First-principles data

According to rVV10, a 2D slab of ordered Ta$_{0.75}$Nb$_{0.25}$S$_{2}$ (#164) (1 monolayer) has a formation energy of -1.05 eV per atom.
At the MACE-MPA-0 (machine-learned potential) level, intermetallic Ti$_{3}$VCo$_{8}$Sn$_{4}$ (#221) shows a shear modulus (Hill average) of 44.04 GPa, a Young's modulus (Hill average) of 121.6 GPa, a highest zone-centre vibration of the computed cell of 252.3 cm⁻¹, an energy of mixing from VCo2Sn and TiCo2Sn in the Fm-3m structure of 0.813 meV/atom and a Poisson's ratio (Hill average) of 0.381.
At the PBE0@PBE level, a sheet of alpha-MoO3 (Pnma) (1 layer) shows a computed band gap of 3.92 eV. Experimentally, bulk MoO3 (orthorhombic layered, Pnma) has a band gap of 3.0 eV.
At the r²SCAN+rVV10 level, the point defect I$_{\mathrm{Se}}$ (site 3 of 3) in ordered TiSe$_{1.5}$Te$_{0.5}$ (#156) (substitution level 1/12) (remark: doubtful: it includes the strain energy of another functional's geometry) shows a substitution energy of 0.08 eV.
At the GGA-PBEsol level, intermetallic NbRu$_{2}$Al(110) surface (#225) (8.7 Å thick) shows a density of states within about 0.2 eV of the Fermi level of 0.578 states/eV per atom.
According to LDA, FeB-type titanium monosilicide has a formation energy of -0.85 eV per atom. Experimentally, it has a formation enthalpy of -159 kJ/mol.
According to SevenNet-0 (machine-learned potential), Zr$_{2}$CN (#123) has an energy of mixing from ZrN and ZrC in the Fm-3m structure of -53.13 meV/atom.
At the rSCAN level, ordered MoGe$_{1.25}$Si$_{0.75}$ (#6) shows a density of states within about 0.4 eV of the Fermi level of 0.107 states/eV per atom.
According to LDA, the iridium platinum germanide IrPtGe$_{2}$ (#31) has a formation energy of -0.47 eV per atom.
According to PBE+D3(BJ), the point defect Br$_{\mathrm{Se}}$ (site 2 of 3) in ordered NbWS$_{2.5}$Se$_{1.5}$ (#156) (substitution level 1/9) has a lattice constant a of 3.268 Å, a lattice constant c of 24.62 Å, a mean distance from the doped site to its 3 nearest neighbours of 2.630 Å and a change in volume per atom of 0.187 %.
At the GGA-PBE level, the (010) surface plane of molybdenum tetraphosphide (MoP$_{4}$) (#15) (11.1 Å thick) shows a work function of 3.85 eV.
At the GGA-PBE level, intermetallic TaCo$_{2}$Ag(110) surface (#225) (8.5 Å thick) shows a density of states within about 0.2 eV of the Fermi level of 0.858 states/eV per atom.